Computed values

formula	space group	case	method	remark	result	experiment
ordered Sn₀.₂₅Si₀.₅Ge₀.₂₅O₂	C2	+3.6% uniaxial strain along [010], other dimensions held	GGA-PBEsol	-	mean distance to the nearest neighbour 1.666 Å; shortest distance from O to its first shell of neighbours 1.629 Å; longest distance from O to its first shell of neighbours 1.745 Å	-
AlBN₂	P6̄m2	-	rev-vdW-DF2	-	mean electron mass 0.67 m_e	-
SrNbO₂Se	P4/mmm	at 10 GPa	PET-MAD-S 1.6 (machine-learned potential)	-	volume 16.3 Å³/atom	-
MgAl₂	Fd3̄m	+1.5% biaxial strain in the (001) plane	MEAM (force field)	-	lowest optical phonon at the zone centre (negative if imaginary) 119.8 cm⁻¹	-
InLiMoO₄	Cm	-	r²SCAN	-	theoretical band gap 2.57 eV	-
ilmenite TiFeO3	R-3	-	LAK	-	theoretical band gap 0.00 eV	-
ScN	P6₃mc	on the lattice of InN	PET-OMAD-S (machine-learned potential)	without LO-TO splitting	top optical phonon 507 cm-1	ScN (Fm-3m): highest zone-centre phonon 340.7 cm⁻¹ (film, spectroscopic ellipsometry)
Hf₂Zr₂N₃	R3m	-	r²SCAN	doubtful: it includes the strain energy of another functional's geometry	energy of formation -1.72 eV/atom	-
Al₂CS	P3m1	-2.4% biaxial strain in the (11-20) plane	MACE-MPA-0 (machine-learned potential)	-	volume 15.1 Å³/atom	-
ordered Sn₀.₅Si₀.₅O₂	I4̄	-	optB88-vdW	doubtful	hole mass (harmonic mean over directions) 5.438 m_e	-
NaBiTe₂	Fdd2	-	r²SCAN	-	density 6.024 g/cm³; mean distance to the nearest neighbour 3.010 Å; lattice constant a 8.993 Å; lattice constant b 12.98 Å; lattice constant c 9.206 Å; shortest distance from Bi to another atom 2.944 Å	-
Sr2HfSnO6	P4/m	at 12 GPa	HSE06@PBE	-	theoretical band gap 6.01 eV	-
CdSnAs₂	R3m	-	GGA-PBEsol	-	density of states within about 0.2 eV of the Fermi level 0.186 states/eV per atom; mean Fermi velocity 4.038 10⁵ m/s	-
marcasite-type RuP₂	Pnnm	-	PBEsol0	-	theoretical smallest direct gap 2.485 eV	-
Ge2STe	Pmmn	-	GGA-PBEsol	-	density 5.611 g/cm³; mean distance to the nearest neighbour 2.699 Å; lattice constant a 3.965 Å; lattice constant b 5.684 Å; lattice constant c 8.007 Å; mean distance from the Ge site to its 6 nearest neighbours 2.833 Å	-
Cd₅HgS₂Se₄	P3m1	+2.4% biaxial strain in the (0001) plane	LDA	-	theoretical smallest direct gap 0.201 eV	-
MoTiB₂	I4₁md	-	SevenNet-0 (machine-learned potential)	-	volume 10.4 Å³/atom	-
C14 TaCo₂	-	spins alternating (11-20) planes	GGA-PBE	-	volume 12.6 Å³/atom	TaCo2 (Fd-3m): volume 12.59 Å³/atom (diffraction)
NiAs-type ScTe	P6₃/mmc	+3% biaxial strain in the (0001) plane, other dimensions held	GGA-PBEsol	without LO-TO splitting	top optical phonon 202 cm-1	-
AlSi₂NbO₈	I4̄m2	-	r²SCAN	-	hole mass (harmonic mean over directions) 1.844 m_e	-
ordered Mg₀.₅Zn₀.₅Se	R3m	-	TASK	-	hole mass (harmonic mean over directions) 0.460 m_e	-
CaGaN	P4/nmm	+0.8% biaxial strain in the (001) plane	PET-OMAD-S (machine-learned potential)	-	volume 15.7 Å³/atom	unstrained CaGaN (P4/nmm): volume 16.05 Å³/atom (diffraction)
Sb₂Te₃	R3̄m	+3% biaxial strain in the (0001) plane	LDA	-	lowest optical phonon at the zone centre (negative if imaginary) 52.44 cm⁻¹	-
perovskite YCrO₃	-	-	GGA-PBEsol	not the ground state	largest spin moment on one atom 2.985 μB	ordered moment 2.96 μB (for Cr, 4.2 K)